Compound & Space group & Case & Functional & Result & measured \\
\hline
TiRuAl & No. 63 & - & HSE06 & formation energy from the elements -0.69 eV atom⁻¹ & - \\
VPd$_2$Au & No. 123 & uniaxial strain ∥ [100]: +1.5% & r2SCAN & atomic volume 15.1 Å3/atom & - \\
Ti3VC2Si2 & P3m1 & - & HSE06 & lowest Γ-point phonon frequency excluding acoustic modes (imaginary reported as negative) 126.2 cm-1 & - \\
Ge$_2$As$_2$Te$_5$ & No. 164 & -2.4% isotropic strain within the (10$\bar{1}$0) plane & r²SCAN+rVV10 & atomic volume 26.5 Å3/atom & - \\
SrCaO$_2$ & No. 141 & +3% uniaxial deformation along [110], cell otherwise fixed & r2SCAN & computed bandgap 3.91 eV & - \\
Au5Sn & R32 & - & HISS & atomic volume 18.3 Å3/atom & volume = 17.88 Å³/atom (diffraction) \\
Cs$_2$Sr$_2$SbAs & No. 99 & - & r2SCAN & harmonic mean of the directional hole effective masses 1.183 m₀ & - \\
infinite-layer SrCuO$_2$ & No. 123 & uniaxial strain ∥ [110]: +2.4% & MGGAC & computed bandgap 0.00 eV & unstrained SrCuO2 (phase not stated): optical gap = 1.8 eV \\
SrRhAl6 & P4/mmm & - & r2SCAN & formation energy from the elements -0.46 eV atom⁻¹ & - \\
BeCd$_4$S$_5$ & No. 82 & - & PBEsol & atomic volume 22.1 Å3/atom & - \\
BaHfN$_2$ & No. 122 & - & r²SCAN+D3(BJ) & formation energy from the elements -1.55 eV atom⁻¹ & - \\
KLiIn$_2$Se$_4$ & No. 82 & - & HLE16 & ε$_∞$ (isotropic average) 4.349; n$_∞$ (orientational average) 2.086 & - \\